Within DFT-PBEsol, ordered Hf0.5Zr0.5GeO4 [I-4m2, tetragonal] (remark: without LO-TO splitting) is found to have a top zone-centre optical mode of 887 cm-1.
Within PET-OMAD-S (machine-learned potential), rock-salt yttrium monosulphide (remark: without LO-TO splitting) is found to have a top zone-centre optical mode of 295 cm-1.
In6As2PSb3 [P31m] was studied in SevenNet-l3i5 (machine-learned potential) (remark: without LO-TO splitting), where its top zone-centre optical mode equals 297 cm-1.
Within DFT-PBEsol, an isolated sheet of tungsten(IV) sulfide (+2% in-plane uniaxial strain perpendicular to the shortest lattice vector, other dimensions fixed) (remark: without LO-TO splitting) is found to have a top zone-centre optical mode of 433 cm-1.
InSbTe4 [Cmmm, orthorhombic] was studied in MACE-MPA-0 (machine-learned potential) (remark: without LO-TO splitting), where its top zone-centre optical mode equals 136 cm-1.
Within PET-MAD-S 1.6 (machine-learned potential), Zn2SSe [P63mc] (remark: without LO-TO splitting) is found to have a top zone-centre optical mode of 322 cm-1.
Within PET-OMat-S (machine-learned potential), C15 CaAl2 [Fd-3m, cubic] (remark: without LO-TO splitting) is found to have a top zone-centre optical mode of 342 cm-1.
Mn3Pt3SbP2 [P-6, hexagonal] was studied in MACE-MPA-0 (machine-learned potential) (remark: without LO-TO splitting), where its top zone-centre optical mode equals 331 cm-1.
An isolated sheet of GeSSe (biaxially strained in plane by -2%) was studied in DFT-PBEsol (remark: doubtful: the k-mesh, or the interpolation on it, may be too coarse; without LO-TO splitting), where its top zone-centre optical mode equals 369 cm-1.
YScAlN3 [I4mm] was studied in MACE-MPA-0 (machine-learned potential) (remark: without LO-TO splitting), where its top zone-centre optical mode equals 686 cm-1.
MgZrTa2O8 [P2, monoclinic] was studied in DFT-PBEsol (remark: without LO-TO splitting), where its top zone-centre optical mode equals 834 cm-1.
vacancy-ordered double perovskite Rb2TiCl6 [Fm-3m] was studied in DFT-PBEsol (remark: without LO-TO splitting), where its top zone-centre optical mode equals 329 cm-1.
TaW7 [Cmmm] was studied in EAM (force field) (remark: without LO-TO splitting), where its top zone-centre optical mode equals 233 cm-1.
Ir3Ag3Sb2 [P4mm, tetragonal] was studied in MACE-MPA-0 (machine-learned potential) (remark: without LO-TO splitting), where its top zone-centre optical mode equals 152 cm-1.
Na4AuTl3 [P-4m2, tetragonal] was studied in PET-OMAD-S (machine-learned potential) (remark: without LO-TO splitting), where its top zone-centre optical mode equals 191 cm-1.
In2GaSb2As [P3m1] was studied in PET-OMat-S (machine-learned potential) (remark: without LO-TO splitting), where its top zone-centre optical mode equals 228 cm-1.
Within DFT-PBEsol, zirconium orthogermanate [C2/m, monoclinic] (keeping the ZrTiO4 lattice) (remark: without LO-TO splitting) is found to have a top zone-centre optical mode of 802 cm-1. Experiment gives unstrained ZrGeO4 (I41/a) a highest zone-centre phonon of 802 cm⁻¹ (powder, Raman spectroscopy).
Within MACE-MPA-0+D3(BJ) (machine-learned potential), PbSiAs2 [R3m, rhombohedral] (+1.5% equibiaxial strain in (0001)) (remark: without LO-TO splitting) is found to have a top zone-centre optical mode of 375 cm-1.
Al6P2As3Sb [Cm, monoclinic] was studied in DFT-PBE (remark: without LO-TO splitting), where its top zone-centre optical mode equals 397 cm-1.
ordered Ge0.5Si2.5N4 [I-4, tetragonal] (under 12 GPa pressure) was studied in DFT-PBEsol (remark: without LO-TO splitting), where its top zone-centre optical mode equals 989 cm-1.
TaVO5 [Pmn2_1, orthorhombic] (+1.6% equibiaxial strain in (010)) was studied in PET-OMAD-S+D3(BJ) (machine-learned potential) (remark: without LO-TO splitting), where its top zone-centre optical mode equals 978 cm-1.
alpha-elemental tin was studied in LAK (remark: without LO-TO splitting), where its top zone-centre optical mode equals 180 cm-1. Experimentally, Sn (alpha (diamond cubic), Fd-3m) has a highest zone-centre phonon of 196.7 cm⁻¹ (film, 300 K, Raman mapping).
rock-salt MgS [Fm-3m] (-1.5% uniaxial strain along [001]) was studied in DFT-PBEsol (remark: without LO-TO splitting), where its top zone-centre optical mode equals 281 cm-1. Experimentally, unstrained MgS (Fm-3m) has a highest zone-centre phonon of 240 cm⁻¹ (infrared spectroscopy).
Within MACE-MPA-0 (machine-learned potential), CuAlC2O6 [R-3, rhombohedral] (remark: without LO-TO splitting) is found to have a top zone-centre optical mode of 1355 cm-1.